DFT results

At the MACE-MPA-0 (machine-learned potential) level, MgCd3Zn3O7 (Cm) (+1.6% uniaxial strain along [001], other dimensions held) shows a ΔE vs. the undeformed cell of 1.919 meV per atom and a uniaxial stress σ (positive in tension) of 2.706 GPa.
At the DFT-PBEsol level, LuNi4Si4Y (C2/m) (-0.75% biaxial strain in the (001) plane) shows a longest Si bond length in the first coordination shell of 2.365 Å and an out-of-plane strain normal to (001) of 0.561 %.
At the DFT-PBEsol level, Li2NbO7SrTa (I4mm) (-2% uniaxial strain along [001]) shows a lattice parameter a of 3.959 Å, a unit-cell parameter c of 17.72 Å, a crystallographic density D_x of 5.828 g/cc, an average nearest-neighbor distance ⟨d_NN⟩ of 2.024 Å, a minimum first-shell distance around Li of 2.039 Å and a longest Li bond length in the first coordination shell of 2.040 Å.
According to DFT-PBE, Cu6SnGe (Pmm2) (+3% uniaxial strain along [001]) has a longest Cu bond length in the first coordination shell of 2.986 Å and an average lateral strain of -1.097 %.
At the MACE-MPA-0 (machine-learned potential) level, AuAlO2 (R-3m) shows a ΔE_f of -2.0 eV/atom.
At the DFT-PBEsol level, Cu2ZnSnSTe3 (P1) (-2.4% uniaxial strain along [001]) shows a ΔE vs. the undeformed cell of 3.125 meV per atom and a uniaxial stress σ (positive in tension) of -1.572 GPa.
At the PBE+D3(BJ) level, SnPtS4 (P2/m) (-1% biaxial strain in the (100) plane) shows a ΔE vs. the undeformed cell of 2.253 meV per atom and an average of the two in-plane principal stresses (tension taken as positive) of -1.792 GPa.
According to DFT-PBEsol, W2C (Pbcn) (+1.6% uniaxial strain along [001]) has a lattice parameter a of 4.676 Å, a cell parameter along the b axis of 6.034 Å, a unit-cell parameter c of 5.266 Å, a crystallographic density D_x of 16.97 g/cc, an average nearest-neighbor distance ⟨d_NN⟩ of 2.100 Å and a minimum first-shell distance around C of 2.100 Å. In the lab, W2C (Pbcn) shows a = 4.719, b = 6.017, c = 5.181 Å (single crystal, single-crystal X-ray diffraction, on the paper's own axes). In the lab, unstrained W2C (hexagonal) shows a density of 17.34 g/cm³ (theoretical density).
According to HSEsol, GeSc3SbSe7 (P3m1) has a calculated electronic band gap of 0.9 eV.
According to PET-OMAD-S (machine-learned potential), GeRuSe4 (Cmmm) has a volume per atom of 22 Å3/atom.
According to PBE+D3(BJ), PtS3TeW (P3m1) has a calculated electronic band gap of 0.0 eV.
According to DFT-r2SCAN, AlCuPt (P3m1) has an electronic density of states near the Fermi level (within about 0.2 eV) of 0.418 states/eV per atom.